{"compound": "Nb₄Si₅V₂(010) surface", "space_group": "Ibam", "method": "r2SCAN", "γ_surf [J m-2]": 2.15}
{"compound": "Cu2CdSiTe2S2", "space_group": "C2", "method": "r2SCAN+rVV10", "average volume per atom [Å³/atom]": 22.9}
{"compound": "NTaZr(210) surface", "space_group": "P4/nmm", "method": "PBEsol", "E_vac − EF [eV]": 3.43}
{"compound": "Ti3C2H", "space_group": "P-3m1", "method": "PBEsol+DMFT at 600 K with a fixed double counting, paramagnetic", "DMFT-calculated electronic gap of the paramagnet [eV]": 0.0, "m*/m_DFT from DMFT": 1.15, "DMFT-calculated electronic heat capacity coefficient per f.u. [mJ/(mol K²)]": 14.2, "largest instantaneous local magnetic moment along one axis from DMFT [Bohr magnetons]": 1.57, "max. long-lived local moment mz (DMFT, PM phase) [Bohr magnetons]": 0.15}
{"compound": "FeS₈Ti₄", "space_group": "C2/m", "observed": "volume 17.82 Å³/atom (diffraction)", "method": "r2SCAN", "average volume per atom [Å³/atom]": 18.0}
{"compound": "AlVO4-type aluminium phosphate", "observed": "AlPO4 (phase not stated): density 2.59 g/cm³ (298 K, hexagonal)", "method": "r2SCAN", "density ρ [g cm⁻³]": 3.30, "energy relative to the most stable decomposition products [meV/atom]": 39, "crystal binding energy relative to isolated atoms [eV atom⁻¹]": 5.88}
{"compound": "CaCdTe₄Zn₂(110) surface", "space_group": "I4̄2m", "method": "r2SCAN+rVV10", "γ_surf [J m-2]": 0.38}
{"compound": "arsenic pentafluoride (AsF₅)", "space_group": "P6₃/mmc", "system": "(112̄3) slab", "method": "r2SCAN+rVV10", "γ_surf [J m-2]": 0.13}